DFT results

[PBEsol] rhombohedral Sb, at 1.5 GPa (remark: doubtful: the k-mesh, or the interpolation on it, may be too coarse): average DOS within approximately ±0.2 eV of the Fermi level = 0.091 states/eV per atom
[PET-OMat-S (machine-learned potential)] lanthanum thallium aluminum oxide (La₂TlAlO₆) in No. 123 (remark: without LO-TO splitting): highest-frequency Γ mode without LO–TO splitting = 816 cm⁻¹
[PBEsol] Cs₂TiCl₃Br₃ in No. 160, at 4.5 GPa: volumetric change = -18.15 %
[PBEsol] magnesium platinum titanium oxide (MgPtTiO₄) in No. 74, +1% uniaxial strain along [001]: average volume per atom = 12 A^3/atom
[LDA] chromium sulfide (CrS₂) in No. 227, spins ferromagnetic: net spin moment = 0.7 μB/atom
[PBE] intermetallic Nd₂Zn₃Tl₃ in No. 47, -0.8% biaxial strain in the (010) plane: net spin moment = 0.9 μB/atom
[PBE] face-centered cubic Mg: average volume per atom = 23 A^3/atom [observed: Mg (P63/mmc): volume 23.79 Å³/atom (diffraction)]
[PBEsol] intermetallic Pt₃Li in No. 221: average DOS within approximately ±0.2 eV of the Fermi level = 0.552 states/eV per atom, Voigt–Reuss–Hill shear modulus = 98.14 GPa, Young's modulus (Voigt–Reuss–Hill average) = 255.2 GPa, C11 = 303.1 GPa, C12 = 167.6 GPa, C44 = 125.8 GPa
[PBE] ScY2Al2N5 in R3m, on the lattice of ScIn2Al2N5: reciprocal of the direction-averaged inverse hole effective mass = 2.555 m0
[PBEsol] ordered ZnS₀.₅Se₀.₅ in No. 156: average volume per atom = 21 A^3/atom
[PBEsol] ordered LiCl₀.₂₅I₀.₇₅ in No. 8, at 0.5 GPa: average volume per atom = 28 A^3/atom
[r2SCAN] Sn₂Ge₂SeTe₃ in No. 8 (remark: doubtful): conduction-band effective mass = 0.19 m0